Computed values

Formula	Symmetry	Case	Functional	Result	lab value
BaIn2O4	P6322	-	r²SCAN	density ρ 5.30 g cm⁻³; E_hull (compound itself excluded from the hull) 223 meV/atom; crystal binding energy relative to isolated atoms 4.55 eV/atom	-
AgP2 (silver diphosphide)	P21/c	-	HSE06	calculated band gap 1.24 eV	-
Na2Sn2Se3	I213	-	r²SCAN+rVV10	E_form -0.79 eV/atom	-
Ba3Sr4O7	Immm	(011) facet	r²SCAN	surface energy γ 0.62 J/m2	-
Mg2Ga2Se3S2	P-3m1	-	r²SCAN+rVV10	bulk elastic modulus 42 GPa	-
ordered BaZn2Sn0.5Si1.5	P4mm	-	r²SCAN	E_form -0.36 eV/atom	-
Cu2ZnSiTe3S	Cm	-	an optimally tuned hybrid (PBE-based)	tuned fraction of short-range exact exchange 30.8 %; mean-square spread of the Wannier orbital chosen for optimal tuning 3.13 Å²	-
TlYTe2	R-3m	-	r²SCAN+rVV10	bulk elastic modulus 36 GPa	-
Ag2HgGeSeS3	Cm	-	r²SCAN+rVV10, with faces that a learned potential relaxed and DFT didn't	formation energy of a 5 nm nanoparticle from MLIP-relaxed slabs (no DFT relaxation) -0.177 eV/atom	-
Hf2Au	I4/mmm	-	r²SCAN	V/N 20.2 Å³ per atom	volume 20.19 Å³/atom (diffraction)
YMnIr	P1	-	r²SCAN	total magnetic moment per atom 0.02 μB/atom	-
TbCoSc6I12	R-3	-	r²SCAN+rVV10	E_form -1.29 eV/atom	-